Simulation summary

Q: What does MACE-MPA-0+D3(BJ) (machine-learned potential) give for Rb2VF4 (I4/mmm)?
A: The cell volume per atom is 17.8 Å³/atom.

Task: estimate the HISS result for InAl4PSb4 (R3m).
Answer: cell volume per atom 28.2 Å³/atom

Task: estimate the HSE result for tetragonal TiRu4Al3 (I4/mmm).
Answer: cell volume per atom 13.4 Å³/atom

Task: estimate the HSEsol result for tetragonal AgCoSe2 (I-42d) (remark: doubtful).
Answer: cell volume per atom 23.0 Å³/atom

Task: estimate the optB88-vdW result for NaHCl2 (Pnnm).
Answer: cell volume per atom 20.8 Å³/atom

Q: What does r²SCAN give for α-Si3N4?
A: The cell volume per atom is 10.4 Å³/atom.
As measured, it has a volume of 10.49 Å³/atom (diffraction).

Task: estimate the DFT-LDA result for trigonal In3PBi2 (P3m1).
Answer: cell volume per atom 32.9 Å³/atom

Q: What does r²SCAN give for rhombohedral Ag3NO3S (R3c)?
A: The cell volume per atom is 14.2 Å³/atom.
When Ag3NO3S (P213) is measured, the volume is 15.58 Å³/atom (diffraction).

Q: What does GGA-PBEsol give for rhombohedral PdCo3Si4 (R3)?
A: The cell volume per atom is 11.4 Å³/atom.

Q: What does HSE give for rhombohedral PbHg3SeTe3 (R3m)?
A: The cell volume per atom is 36.5 Å³/atom.

Q: What does PET-MAD-S 1.6+D3(BJ) (machine-learned potential) give for In3GaSe3S (Cm) (at 2 GPa)?
A: The cell volume per atom is 25.8 Å³/atom.

Q: What does CHGNet 0.3.0 (machine-learned potential) give for hexagonal Ca2NI (P63/mmc) ((10-10) biaxial strain, ε = +2%)?
A: The cell volume per atom is 24.0 Å³/atom.

Q: What does MS-B86bl give for tetragonal Ag4Au4Ge (I4/mmm)?
A: The cell volume per atom is 17.1 Å³/atom.

Q: What does DFT-LDA give for rhombohedral ordered In0.5GaAl0.5O3 (R-3)?
A: The cell volume per atom is 10.3 Å³/atom.

Q: What does r²SCAN give for rhombohedral K5CuSb2 (R-3m)?
A: The cell volume per atom is 35.8 Å³/atom.

Q: What does GAM give for hexagonal Y3NiAl3Ge2 (P-62m)?
A: The cell volume per atom is 19.0 Å³/atom.
Experimentally, it has a volume of 19.31 Å³/atom (diffraction).

Q: What does PET-OMat-S (machine-learned potential) give for rhombohedral ZrNb3C3 (R3m) (under an applied pressure of 3 GPa)?
A: The cell volume per atom is 13.0 Å³/atom.

Task: estimate the HSE06+D3(BJ) result for BiRhBr6 (C2).
Answer: cell volume per atom 29.7 Å³/atom

Task: estimate the r²SCAN result for tetragonal Sc2BiO2 (I4/mmm).
Answer: cell volume per atom 17.1 Å³/atom

Task: estimate the BEEF-vdW result for monoclinic ordered Zr0.5Ti0.5Te2 (P2/m) (uniaxial strain ε = -3% along [001]).
Answer: cell volume per atom 29.8 Å³/atom

Q: What does MS0 give for LuCuO2 (R-3m)?
A: The cell volume per atom is 14.6 Å³/atom.

Task: estimate the HSE result for geikielite (MgTiO3) (R-3).
Answer: cell volume per atom 10.2 Å³/atom
In experiments on it, the volume is 10.25 Å³/atom (diffraction).

Task: estimate the PET-OMat-S (machine-learned potential) result for tetragonal Zr2CuHg (P4/mmm).
Answer: cell volume per atom 19.5 Å³/atom

Task: estimate the DFT-LDA result for Ba2ZrTiN4 (P4mm) (+1.2% biaxial strain in the (001) plane).
Answer: cell volume per atom 16.4 Å³/atom